Simulation summary

Q: What does GGA-PBE give for α-Na₂IrO₃?
A: The lattice constant a is 5.540 Å, the unit cell dimension b is 9.571 Å, the cell parameter along the c axis is 5.643 Å and the lattice parameter β (conventional cell) is 109.5 degrees.
In the lab, it shows a = 5.43, b = 9.4, c = 5.61 Å (single crystal, single-crystal XRD, on the paper's own axes).

Q: What does GGA-PBE give for the (010) facet of baddeleyite (ZrO₂) (5.2 Å slab)?
A: The theoretical lowest direct band-gap energy E_dir is 2.142 eV.
As measured, bulk ZrO2 (monoclinic, P21/c) has a smallest direct gap of 5.3 eV (electron energy loss spectroscopy).